Calculated properties

PBE+D3(BJ) gives TaMoSSe3 [P3m1] a cell parameter a of 3.318 Å and a lattice parameter c of 12.48 Å.
r2SCAN+rVV10 predicts that a nanosheet of tungstenite (tungsten(IV) sulfide) [P63/mmc] (4-layer) has an ionisation energy of 5.36 eV. When WS2 (R3m) is measured, the ionisation energy is 5.74 eV (film, 1 layer).
PBEsol predicts that the GaInO3 (0001) surface [R-3] (9.4 Å thick film) has an ionisation energy of 6.42 eV.
HSE06@PBE predicts that InNbO4 [P2/c] has a computed electronic band gap of 4.93 eV.
PBE predicts that the (110) surface of CuAlTe2 [I-42d] (8.6 Å film) has an average nearest-neighbour interatomic distance of 2.573 Å, a height difference between the highest and lowest nuclei in the film of 7.266 Å and a smallest interatomic separation of 2.526 Å.
PBE gives the AlSi3Ti2 (010) surface [Amm2] (3.6 Å thick film) a work function Φ of 4.50 eV.
HSE06@PBE predicts that a nanosheet of MoS4W [C2/m] (1L) has an ionisation energy of 5.96 eV.
PBEsol predicts that the (11-20) surface of wurtzite CdS [P63mc] (6.2 Å film) has an ionisation energy of 6.09 eV. In experiments on CdS (P63mc), the ionisation energy is 7.21 eV.
PBEsol gives AgCoAl [I4mm] a DOS near E_F (about ±0.2 eV) of 0.482 states/eV per atom and a mean carrier speed at the Fermi energy of 4.245 10⁵ m/s.
PBEsol+D3(BJ)+SOC gives a sheet of SnSTe [P3m1] (2 layers) a work function Φ of 5.59 eV.
r2SCAN+rVV10 gives a nanosheet of 2H-SSeW (1L) (remark: doubtful) a CBM effective mass of 0.35 m_e.
r²SCAN gives a neutral Rh antisite on the Cu site (site 1 of 2) in Cu6IrRh [P-6m2] (24-atom host supercell) a mean outward displacement of first-shell atoms from the defect site of 0.021 Å and a largest displacement of a host atom of 0.044 Å.
PBEsol predicts that an In-on-Si substitution in wurtzite GeSi (sublattice concentration 1/18) has a substitution energy E_sub of 0.73 eV.
PBE+D3 gives S4Se2Sn3 [P3m1] an atomic volume of 24.5 Å^3/atom.
optB86b-vdW predicts that a neutral Se-on-Pb antisite (site 6 of 6) in Pb6SSe3Te2 [Pm] (24-atom cell, from the pure elements) (remark: doubtful: it includes the strain energy of another functional's geometry) has a formation enthalpy of 2.29 eV.
PBEsol+D3 predicts that Ge3Sn2SiN8 [Pm] has an atomic volume of 13.4 Å^3/atom.